formula, space group, case, measured, method, calculated minimum direct band gap [eV]
alpha-quartz O₂Si, P3₁21, -, "O2Si (P42/mnm): optical gap = 8.75 eV (single crystal, 290 K, optical absorption threshold)", LDA, 5.982
wurtzite SiGe, P63mc, +3.6% biaxial strain in the (0001) plane, -, GFN1-xTB (tight binding), 0.249
BrKO₃, R3m, "+3.6% equibiaxial strain in (0001), other strain components zero", -, GGA-PBEsol, 3.795
AlBaGeH, P3m1, under uniaxial strain of -0.8% in the [0001] direction, -, PBE0@PBE, 2.114